DFT results

Q: What does r2SCAN give for GaP$_3$Ta$_8$ in P422, no. 89?
A: The electronic DOS in a window of about ±0.4 eV centered on the Fermi energy is 0.515 states/eV per atom.

Q: What does LDA give for LiO2 in Pa-3?
A: The electronic DOS in a window of about ±0.4 eV centered on the Fermi energy is 1.120 states/eV per atom.

Q: What does r2SCAN give for As$_2$In$_6$NPSb$_2$ in Cm, no. 8 (-1.2% biaxial strain in the (001) plane)?
A: The electronic DOS in a window of about ±0.4 eV centered on the Fermi energy is 0.120 states/eV per atom, the strain energy is 2.216 meV per atom and the mean in-plane normal stress in the tension-positive convention is -1.088 GPa.

Task: estimate the r²SCAN+SOC result for Co$_2$Si$_3$TiZr$_2$ in Cmc2$_1$, no. 36 (-1% biaxial strain in the (001) plane).
Answer: electronic DOS in a window of about ±0.4 eV centered on the Fermi energy 0.724 states/eV per atom

Task: estimate the r²SCAN+D3(BJ) result for Al$_7$Mo$_6$ in R$\bar{3}$m, no. 166 (-2% uniaxial strain along [0001]).
Answer: electronic DOS in a window of about ±0.4 eV centered on the Fermi energy 0.511 states/eV per atom, strain energy 6.688 meV per atom and stress along the uniaxial loading direction (positive for tension) -7.351 GPa

Q: What does BLYP give for Au$_4$La$_3$Si$_4$Y in C2/m, no. 12?
A: The electronic DOS in a window of about ±0.4 eV centered on the Fermi energy is 0.528 states/eV per atom.

Task: estimate the r2SCAN result for CdCoFe$_{14}$ in Cmmm, no. 65 (+2.4% biaxial strain in the (001) plane).
Answer: electronic DOS in a window of about ±0.4 eV centered on the Fermi energy 0.626 states/eV per atom, spin polarisation near the Fermi level -57.49 %, maximum local spin moment 2.826 Bohr magnetons and mean in-plane normal stress in the tension-positive convention 6.605 GPa

Q: What does SCAN+rVV10 give for Au$_5$Co$_4$ in I4/mmm, no. 139 (spins alternating (001) planes)?
A: The electronic DOS in a window of about ±0.4 eV centered on the Fermi energy is 0.738 states/eV per atom and the maximum local spin moment is 2.120 Bohr magnetons.

Q: What does GAM give for MoS$_8$Sn$_2$Zr in C2/m, no. 12 (-2.4% uniaxial strain along [100])?
A: The electronic DOS in a window of about ±0.4 eV centered on the Fermi energy is 0.458 states/eV per atom.

Q: What does r2SCAN give for C$_6$Ta$_5$V in C2/m, no. 12 (on the lattice of VZr5C6)?
A: The electronic DOS in a window of about ±0.4 eV centered on the Fermi energy is 0.441 states/eV per atom.

Q: What does TASK give for CSc$_2$Sr$_4$ in I4$_1$/amd, no. 141?
A: The electronic DOS in a window of about ±0.4 eV centered on the Fermi energy is 1.594 states/eV per atom.

Task: estimate the r²SCAN+SOC result for Au$_4$In$_3$Sb$_2$Sn$_3$ in R3m, no. 160 (+0.5% biaxial strain in the (0001) plane).
Answer: electronic DOS in a window of about ±0.4 eV centered on the Fermi energy 0.407 states/eV per atom

Q: What does PBEsol give for AlB2-type CrB2 in P6/mmm (+1% uniaxial strain along [0001])?
A: The electronic DOS in a window of about ±0.4 eV centered on the Fermi energy is 0.694 states/eV per atom, the maximum local spin moment is 1.153 Bohr magnetons, the strain energy is 0.738 meV per atom and the stress along the uniaxial loading direction (positive for tension) is 3.401 GPa.
In the lab, unstrained CrB2 (hexagonal C32 (AlB2-type), P6/mmm) shows an ordered moment of 0.5 μB (single crystal, for Cr, neutron scattering).

Task: estimate the r2SCAN result for AgCr$_6$Se$_8$ in R$\bar{3}$, no. 148.
Answer: electronic DOS in a window of about ±0.4 eV centered on the Fermi energy 0.566 states/eV per atom, shear modulus (VRH average) 18.24 GPa, Hill-averaged Young's modulus 49.68 GPa, C$_{11}$ 75.67 GPa, C$_{12}$ 37.97 GPa and C$_{13}$ 43.39 GPa

Q: What does PBEsol give for CCr$_2$N$_3$Zr$_2$ in Imm2, no. 44 (spins alternating (001) planes)?
A: The electronic DOS in a window of about ±0.4 eV centered on the Fermi energy is 0.526 states/eV per atom, the maximum local spin moment is 0.606 Bohr magnetons and the E − E(FM start) is 7.14 meV per Cr atom.

Q: What does HSE06 give for BaNb$_7$O$_9$ in P4/mmm, no. 123?
A: The electronic DOS in a window of about ±0.4 eV centered on the Fermi energy is 0.153 states/eV per atom.

Q: What does HSE06+D3(BJ) give for Sn$_3$Ta$_2$Te$_{10}$ in P$\bar{3}$m1, no. 164 (+2% biaxial strain in the (0001) plane)?
A: The electronic DOS in a window of about ±0.4 eV centered on the Fermi energy is 0.341 states/eV per atom.

Task: estimate the PBEsol result for Au7AgPdSn3 in Imm2.
Answer: electronic DOS in a window of about ±0.4 eV centered on the Fermi energy 0.285 states/eV per atom

Task: estimate the rev-vdW-DF2 result for Hf$_3$S$_4$Se$_4$Ti in P$\bar{3}$m1, no. 164 (+1.5% biaxial strain in the (0001) plane).
Answer: electronic DOS in a window of about ±0.4 eV centered on the Fermi energy 0.186 states/eV per atom, strain energy 4.213 meV per atom and mean in-plane normal stress in the tension-positive convention 2.071 GPa

Task: estimate the PBEsol result for Ca4Cu8GaGeAs6 in I-42m (remark: doubtful).
Answer: electronic DOS in a window of about ±0.4 eV centered on the Fermi energy 0.299 states/eV per atom

Q: What does N12 give for CoGeNb in Pnma, no. 62?
A: The electronic DOS in a window of about ±0.4 eV centered on the Fermi energy is 0.639 states/eV per atom.

Q: What does PBEsol give for FeS$_4$Ti$_2$ in Fd$\bar{3}$m, no. 227?
A: The electronic DOS in a window of about ±0.4 eV centered on the Fermi energy is 0.883 states/eV per atom and the maximum local spin moment is 2.446 Bohr magnetons.

Q: What does r²SCAN-L give for Magnéli phase O$_{17}$V$_9$ (+1.5% biaxial strain in the (001) plane) (remark: doubtful: the cells may differ in a second way, such as a distortion that only some of them made, so their differences needn't come from the stated change)?
A: The electronic DOS in a window of about ±0.4 eV centered on the Fermi energy is 0.471 states/eV per atom and the maximum local spin moment is 1.423 Bohr magnetons.

Q: What does rVV10 give for S$_6$Se$_2$VW$_3$ in P3m1, no. 156 (at 4 GPa)?
A: The electronic DOS in a window of about ±0.4 eV centered on the Fermi energy is 0.149 states/eV per atom, the spin polarisation near the Fermi level is -24.90 % and the maximum local spin moment is 0.678 Bohr magnetons.

Q: What does HSE06 give for AlNb$_3$Ni$_2$Ru$_6$ in Immm, no. 71?
A: The electronic DOS in a window of about ±0.4 eV centered on the Fermi energy is 0.715 states/eV per atom.

Q: What does optB86b-vdW+SOC give for PuGe2 in C2/c (+2.25% uniaxial strain along [001]) (remark: doubtful: the cells may differ in a second way, such as a distortion that only some of them made, so their differences needn't come from the stated change)?
A: The electronic DOS in a window of about ±0.4 eV centered on the Fermi energy is 1.667 states/eV per atom.

Task: estimate the GAM result for AgCuGe$_4$N$_6$ in Amm2, no. 38.
Answer: electronic DOS in a window of about ±0.4 eV centered on the Fermi energy 0.413 states/eV per atom

Q: What does vdW-DF-cx give for MoTe$_8$TiW$_2$ in P3m1, no. 156?
A: The electronic DOS in a window of about ±0.4 eV centered on the Fermi energy is 0.245 states/eV per atom.

Q: What does r2SCAN give for MnRu4Pb3 in I4/mmm (+1.6% biaxial strain in the (001) plane)?
A: The electronic DOS in a window of about ±0.4 eV centered on the Fermi energy is 0.659 states/eV per atom, the maximum local spin moment is 4.106 Bohr magnetons, the strain energy is 7.381 meV per atom and the mean in-plane normal stress in the tension-positive convention is 4.330 GPa.

Q: What does HSE06 give for CoMn in P4/mmm (remark: doubtful: the cells may be in different spin or electronic states, so their differences needn't come from the stated change)?
A: The electronic DOS in a window of about ±0.4 eV centered on the Fermi energy is 0.320 states/eV per atom, the shear modulus (VRH average) is 63.44 GPa and the Hill-averaged Young's modulus is 154.1 GPa.

Task: estimate the r2SCAN result for CNO$_2$Ti$_4$ in P4/mmm, no. 123.
Answer: electronic DOS in a window of about ±0.4 eV centered on the Fermi energy 0.500 states/eV per atom

Task: estimate the HISS result for Pd$_3$Pt$_3$ScY$_5$ in Imm2, no. 44.
Answer: electronic DOS in a window of about ±0.4 eV centered on the Fermi energy 0.468 states/eV per atom